formula	symmetry	system	functional	result	measured
ScAl3O6	R3	-	GW (G₀W₀@PBE)	computed energy gap 7.96 eV	-
ordered MoSe1.5Te0.5	P3m1	+2.4% (0001) biaxial strain, out-of-plane dimension fixed	HSE06@PBE	computed smallest direct gap 1.421 eV	MoSe1.5Te0.5 (alloy, P63/mmc): optical gap 1.42 eV (1 layer, photoluminescence peak)
InP (indium phosphide)	P4/nmm	-	PBE+D3(BJ)	volume 21.3 Å3/atom	InP (F-43m): volume 25.03 Å³/atom (diffraction)
rutile tin dioxide	P42/mnm	-	HSE06@PBE	computed energy gap 2.79 eV	band gap 3.6 eV (300 K, optical)